DFT results

Crystal  Symmetry  System  Method  Remark  Result  experiment
rhombohedral Mo1 W1  R-3m, No. 166  -  SevenNet-0 (machine-learned potential)  -  volume per atom 16.3 Å^3/atom  -
tetragonal Hf1 O4 Zr1  P-4m2, No. 115  -  PBE  -  lowest q = 0 optical phonon frequency ν_opt (minus sign if imaginary) 54.32 cm^-1; average high-frequency dielectric constant 5.256; static refractive index n(0) averaged over directions 2.293; ne − no -0.139  -
tetragonal Ag2 Sc2 Sn1  P4/mbm, No. 127  -  LDA (VWN)  -  calculated bandgap 0.00 eV  -
trigonal Au1 Pd1 Sn2  P-3m1, No. 164  in the AuCuSn2 lattice  PET-OMAD-S (machine-learned potential)  without LO-TO splitting  highest phonon wavenumber at q = 0 (without LO–TO splitting) 256 cm^-1  -
monoclinic Hf3 Mo1 N2  Cc, No. 9  -  PET-OMat-S (machine-learned potential)  -  ΔEf -1.10 eV/atom  -
VNbO4  P-421m  no spin  AM05  doubtful  density of states within about 0.4 eV of the Fermi energy 0.748 states/eV per atom  -
hexagonal Cu1 Pb3 Zr5  P6_3/mcm, No. 193  (0001)-plane biaxial strain: +1%  MACE-MPA-0 (machine-learned potential)  -  strain energy Es 3.479 meV atom⁻¹; ⟨σ∥⟩ (tension positive) 2.467 GPa  -
AgAuSn  I4mm  -  MACE-MPA-0 (machine-learned potential)  -  ΔEf -0.06 eV/atom  -
tetragonal As2 Sb2 Zn4 Zr1  P4/mmm, No. 123  -  PBE  -  density of states within about 0.2 eV of the Fermi energy 0.303 states/eV per atom  -
TiTaSi2  Pm  -  r2SCAN  -  shortest Si nearest-neighbour distance 2.555 Å; longest Si bond length in the first coordination shell 3.019 Å  -
YAl3O6  R3  -  MACE-MPA-0 (machine-learned potential)  -  second-order elastic constant C44 88.62 GPa; Poisson's ratio νH in the Hill approximation 0.276; polycrystalline longitudinal sound velocity 8.384 km s⁻¹; aggregate shear-wave velocity VS 4.663 km s⁻¹; ΘD (elastic) 720.2 K  -
orthorhombic Al3 Ni5  Cmmm, No. 65  (001)-plane biaxial strain: -1%  PBEsol  -  unit-cell edge length a 6.515 Å; length of lattice vector b 7.315 Å; c 3.757 Å; ρ 6.944 g/cc; average distance from each atom to its closest neighbor 2.413 Å; shortest Ni nearest-neighbour distance 2.371 Å  unstrained Al3 Ni5 (Cmmm): density = 6.7 g/cm³
monoclinic Mo4 Re1  C2/m, No. 12  (001)-plane biaxial strain: +1%  PBEsol  -  volume per atom 15.3 Å^3/atom  -
rock-salt ZrN  Fm-3m, No. 225  -  MACE-MPA-0 (machine-learned potential)  -  volume per atom 12.2 Å^3/atom  volume = 11.99 Å³/atom (diffraction)
monoclinic Hf1 Pt1 S4  P2/m, No. 10  uniaxial ε_[100] = +2%, ε⊥ = 0  PBE+D3(BJ)  -  calculated bandgap 0.71 eV  -
rhombohedral Ga1 In1 O6 Sc2  R3, No. 146  -  PBEsol  -  calculated smallest direct gap 3.227 eV  -
KBe2BO3F2  R32  at 20 GPa  r2SCAN  -  CBM effective mass 3.29 mₑ  -
orthorhombic N4 Ti1 Zr3  Imma, No. 74  -  WC  -  density of states within about 0.4 eV of the Fermi energy 0.389 states/eV per atom  -
tetragonal O2 Pb1 Se1 Zr1  P4/mmm, No. 123  -  PBE  -  direction-averaged hole mass mh (harmonic mean) 0.174 mₑ  -
SnMo3Te8  Pm  -  vdW-DF-cx  -  calculated bandgap 0.00 eV  -
BaSrRuTiO6  P42/mmc  -  PBE  doubtful  magnetization M 0.02 Bohr magnetons per atom  -
hexagonal Se1 Zn1  P6_3mc, No. 186  in the ZnS lattice  PBE  -  static dielectric constant ε0 8.7  unstrained Se1 Zn1 (zincblende, F-43m): static permittivity = 9.2
monoclinic Ge4 Ni3 Pd1  Pm, No. 6  -  PBE  -  ΔEf -0.28 eV/atom  -
trigonal Ga1 In3 Se4  P3m1, No. 156  (10-10)-plane biaxial strain: -2%  HSE06@PBE  -  calculated bandgap 0.83 eV  -
orthorhombic Hf1 Nb2 O8 Ti1  Cmm2, No. 35  uniaxially strained by -1.5% along [001]  PBEsol  -  volume per atom 11.5 Å^3/atom  -
orthorhombic Ge1 Ir1 Pt1 Si1  Pmn2_1, No. 31  uniaxially strained by -2% along [010]  PBE  -  volume per atom 15.5 Å^3/atom  -
SnGeSeTe  -  sheet  HSE06@PBE  -  calculated bandgap 1.04 eV  -
tetragonal O4 Ta1 W1  I-4m2, No. 119  at 12 GPa  RPBE  -  density of states within about 0.2 eV of the Fermi energy 0.207 states/eV per atom  -
hexagonal Lu1 Ru5  P6/mmm, No. 191  -  MACE-MPA-0 (machine-learned potential)  -  volume per atom 16.6 Å^3/atom  -
trigonal As2 Pb1 Si1  P3m1, No. 156  -  rev-vdW-DF2  -  calculated bandgap 0.00 eV  -
1T-PtSe2  P-3m1  +0.75% shear strain between [1-100] and [0001]  r2SCAN+rVV10  -  calculated bandgap 0.00 eV  PtSe2 (1T, P-3m1): band gap = 0.62 eV (film, bilayer, scanning tunneling spectroscopy)
monoclinic C1 Hf2 N1  C2/m, No. 12  -  PET-OMAD-S (machine-learned potential)  -  volume per atom 11.8 Å^3/atom  -